First-principles data

Crystal, Space group, System, observed, Functional, Remark, Result
Ca4Al6O12Te, I-43m, -, -, DFT-HSE06, -, high-frequency dielectric constant ε∞ 2.78; refractive index 1.67; n_max − n_min 0.000; reflectance in the transparent region below the gap 0.063; electronic polarizability αe 34.2 Å³ per formula unit
B₄CO₄, "I4̄, tetragonal", -, -, DFT-r2SCAN, -, elastic tensor component C11 516 GPa; elastic tensor component C12 164 GPa; elastic tensor component C13 140 GPa; elastic tensor component C33 482 GPa; elastic tensor component C44 289 GPa; elastic tensor component C66 280 GPa
GaAl₂As₃, "Cc, monoclinic", -, -, DFT-r2SCAN, -, "ωLO,max 386 cm^-1"
P2Se2O9, Cc, -, -, DFT-r2SCAN, signs depend on the cell's orientation, r51 (electronic contribution) 0.21 pm/V; r11 (electronic contribution) -0.59 pm/V; r33 (electronic contribution) 1.37 pm/V; r31 (electronic contribution) -0.42 pm/V; r13 (electronic contribution) 0.19 pm/V; r62 (electronic contribution) -0.65 pm/V
MgPdF₆, "R3̄, rhombohedral", at T = 300 K, -, DFT-r2SCAN, -, κL along a in a single 100 nm grain 6.4 W m-1 K-1; intragranular κ_lat along the b axis (grain size 100 nm) 6.4 W m-1 K-1; lattice thermal conductivity along the c axis within a single 100 nm grain 8.8 W m-1 K-1
Cd₃BeTe₄, "I4̄2m, tetragonal", -, -, r²SCAN+rVV10, -, Δa/a0 in percent at a ΔV/V0 of 1% 0.33; percentage change in lattice constant c for a volume change of 1% 0.34
Cu₂ZnSiSe₂S₂, "Fmm2, orthorhombic", mobile holes (h⁺), -, r²SCAN with spin–orbit coupling, -, S at carrier concentration 1e+18 cm⁻³ and T = 900 K 755 μV/K; S at carrier concentration 1e+19 cm⁻³ and T = 900 K 567 μV/K; S at carrier concentration 1e+20 cm⁻³ and T = 900 K 371 μV/K; S at carrier concentration 1e+21 cm⁻³ and T = 900 K 191 μV/K
BaCu₂SnS₄, "P3₁21, trigonal", "inner-shell 3d electrons of Sn atoms, reference: white tin, in space group 141", -, DFT-r2SCAN, -, EB measured from E_VBM 486.17 eV; BE shift 1.27 eV; initial-state contribution to the core-level shift 0.54 eV; core-hole screening contribution to the binding energy shift 0.73 eV
CaSn₂O₄, "Imma, orthorhombic", -, -, DFT-r2SCAN, -, high-frequency dielectric constant ε∞ 4.75; ionic part of the relative permittivity 9.88; refractive index 2.18; n_max − n_min 0.067; reflectance in the transparent region below the gap 0.138; electronic polarizability αe 14.3 Å³ per formula unit
Y₃NTe₃, "P2₁/c, monoclinic", -, -, r²SCAN+rVV10, without LO-TO splitting, maximum zone-center phonon frequency (no LO-TO splitting) 564 cm^-1
rhombohedral graphite (C), -, -, "C (graphite, P63/mmc): linear thermal expansion coefficient = 1 10⁻⁶/K (single crystal, in the basal plane, average coefficient), linear thermal expansion coefficient = 27 10⁻⁶/K (along c, typical value)", r²SCAN+rVV10, -, axial thermal expansivity (1/a)(da/dT) at room temperature -1.3 ppm/K; linear thermal expansion coefficient αb at room temperature -1.3 ppm/K; αc(300 K) 25.0 ppm/K
InAlO₃, "P6₃/mmc, hexagonal", mobile holes (h⁺), -, HSE06 with spin–orbit coupling, -, S at carrier concentration 1e+18 cm⁻³ and T = 600 K 817 μV/K; S at carrier concentration 1e+19 cm⁻³ and T = 600 K 619 μV/K; S at carrier concentration 1e+20 cm⁻³ and T = 600 K 421 μV/K; S at carrier concentration 1e+21 cm⁻³ and T = 600 K 231 μV/K
ZnAl2O4 spinel, Fd-3m, -, static permittivity = 8.5 (microwave dielectric measurement), DFT-r2SCAN, -, orientationally averaged static dielectric constant ε(0) 8.6; average polar phonon energy 93 meV; mean energy of the phonon modes ⟨Eph⟩ 56 meV
Nd2SiO5, P21/c, at 600 K, -, DFT-r2SCAN, -, force from third-order IFCs as % of that from second-order IFCs at classical thermal displacements 19; four-phonon share of heat-carrying phonon scattering in per cent 11; wave-like tunneling share of κL in percent 33
RbCaBr₃, "Pnma, orthorhombic", at T = 300 K, -, r²SCAN+rVV10, -, lattice thermal conductivity (κl) along [100] 0.69 W m-1 K-1; b-axis lattice thermal conductivity 0.69 W m-1 K-1; lattice thermal conductivity along [001] 0.58 W m-1 K-1
Ca₂HfZrN₄, "P2/m, monoclinic", -, -, DFT-r2SCAN, -, one-dimensional rms displacement of Ca atoms at 0 K 0.043 angstrom; one-dimensional rms displacement of Hf atoms at 0 K 0.028 angstrom; one-dimensional rms displacement of Zr atoms at 0 K 0.033 angstrom; one-dimensional rms displacement of N atoms at 0 K 0.053 angstrom